Within SevenNet-0 (machine-learned potential), V₆SnGe (Pm3̄) is found to have a lowest optical phonon at the zone centre (negative if imaginary) of 105.3 cm⁻¹.
Si2N2O (Cmc21) was studied in MACE-MPA-0 (machine-learned potential), where its volume equals 12.2 Å³ per atom. Experiment gives it a volume of 11.81 Å³/atom (diffraction).
An ultrathin sheet of RuNiCl₆ was studied in LAK, where its ionization energy equals 6.62 eV.
Within DFT-LDA, zinc-blende SiGe (F-43m) (-1% biaxial strain in the (001) plane) is found to have a lowest optical phonon at the zone centre (negative if imaginary) of 416.1 cm⁻¹.
InAl₅P₂As₄ (Pmm2) was studied in GW (G₀W₀@PBE), where its calculated smallest direct gap equals 1.961 eV.
Within PBEsol+SOC, a sheet of WSSe (remark: doubtful) is found to have an ionization energy of 4.89 eV.
Within GGA-PBE, Zn₈S₇Se (P3m1) (biaxially strained by -1.5% in the (0001) plane) is found to have a volume of 20.1 Å³ per atom.
Within PET-MAD-S 1.6 (machine-learned potential), BiVO4 (Cmmm) is found to have a volume of 12.8 Å³ per atom. When BiVO4 (Pbcn) is measured, the volume is 13.51 Å³/atom (diffraction).
Within GGA-PBEsol, InGa₃Al₂Sb₆ (Cm) is found to have a lattice constant a of 22.76 Å, a lattice constant b of 4.387 Å, a lattice constant c of 7.593 Å, a density of 5.149 g/cm³, a mean distance to the nearest neighbour of 2.662 Å and a β of the conventional cell of 109.4 °.
Within GGA-PBEsol, FeCo2 (C2/m) (+1.5% uniaxial strain along [001], other dimensions held) is found to have a mean distance to the nearest neighbour of 2.450 Å, a shortest distance from Co to its first shell of neighbours of 2.430 Å and a longest distance from Co to its first shell of neighbours of 2.570 Å.
Zr₂TaCo₂Si₃ (Cmc2₁) was studied in GGA-PBEsol, where its lattice constant a equals 3.733 Å, its lattice constant b equals 9.870 Å, its lattice constant c equals 12.64 Å, its density equals 8.067 g/cm³, its mean distance to the nearest neighbour equals 2.408 Å and its shortest distance from Zr to its first shell of neighbours equals 2.628 Å.
Within B3LYP, CdZnO₂ (R3m) (uniaxial strain ∥ [0001]: +3%) is found to have a calculated band gap of 1.62 eV.
CaSrZr₂O₆ (Cmmm) was studied in SevenNet-0+D3(BJ) (machine-learned potential), where its volume equals 13.8 Å³ per atom.
CoSn2As2O10 (P21/c) was studied in r2SCAN meta-GGA, where its magnetic moment equals 0.20 μB per atom.
Hf₂NbTiO₈ (P4̄m2) was studied in MACE-MPA-0 (machine-learned potential), where its lowest optical phonon at the zone centre (negative if imaginary) equals -134.9 cm⁻¹.
Within SCAN, HfGe₄SiN₈ (R3m) (biaxially strained by -0.8% in the (101̄0) plane) is found to have a calculated band gap of 2.37 eV.
Within MACE-MPA-0 (machine-learned potential), YAlN₂ (P3m1) is found to have an elastic constant C44 of 11.31 GPa, a Poisson's ratio (Hill average) of 0.409, a longitudinal speed of sound in a polycrystal of 6.256 km/s, a transverse speed of sound in a polycrystal of 2.450 km/s and an elastic Debye temperature of 339.9 K.
Mg₂CdZn₃O₆ (Cm) was studied in vdW-DF-cx, where its volume equals 12.8 Å³ per atom.
B₄PAsSb₂ (P3m1) was studied in GGA-PBE, where its electron effective mass equals 0.37 electron masses.
Within DFT-LDA, SnGeSeTe (R3m) (biaxially strained by +1% in the (112̄0) plane, cell otherwise fixed) (remark: doubtful) is found to have an electron effective mass of 0.37 electron masses.
An ultrathin sheet of ZrSnSSe₃ (uniaxially strained by +2.4% along a shortest lattice vector) was studied in vdW-DF-C09 (remark: doubtful), where its work function equals 6.02 eV.
FePS₃ (C2/m) (biaxially strained by +2.4% in the (001) plane, cell otherwise fixed) was studied in optB88-vdW (remark: not the ground state), where its calculated smallest direct gap equals 0.262 eV.
VNiSi (F4̄3m) was studied in DFT-LDA, where its mean Fermi velocity equals 1.541 10⁵ m/s, its spin polarisation near the Fermi level equals 64.27 % and its largest spin moment on one atom equals 0.612 μB.
Within PET-OMat-S (machine-learned potential), YScN₂ (P4/mmm) (uniaxial strain ∥ [100]: -4.5%) is found to have a lowest optical phonon at the zone centre (negative if imaginary) of -179.5 cm⁻¹.
Within GGA-PBEsol, TiMo₂NiGe₈ (Pm) is found to have a density of states within about 0.4 eV of the Fermi level of 0.368 states/eV per atom.
NbS₂ (P3̄m1) was studied in PBE+D3(BJ), where its elastic constant C13 equals 12.85 GPa, its elastic constant C33 equals 67.48 GPa and its elastic constant C44 equals 24.43 GPa.
Tl2FeGaF7 (Imma) was studied in PBE+U, where its volume equals 16.5 Å³ per atom.
ZrSe₂ (P3̄m1) (2 GPa) was studied in DFT-LDA (remark: doubtful), where its density of states within about 0.2 eV of the Fermi level equals 0.137 states/eV per atom.
Within revPBE, KLaHfTiO₆ (F4̄3m) (8 GPa) is found to have a calculated band gap of 2.55 eV.
CrTiHfN₃ (P3m1) (biaxially strained by -2% in the (0001) plane) was studied in SevenNet-0 (machine-learned potential), where its energy relative to the unstrained cell equals 9.777 meV/atom and its mean in-plane stress, positive in tension equals -7.503 GPa.
2H-SiC (uniaxial strain ∥ [11̄00]: -1%) was studied in DFT-LDA, where its volume equals 10.1 Å³ per atom. In experiments on unstrained SiC (P63mc), the volume is 10.34 Å³/atom (diffraction).
Within r2SCAN meta-GGA, Rb4Pd3Ni3S8 (C2) (+2% biaxial strain in the (001) plane) is found to have a calculated smallest direct gap of 1.210 eV.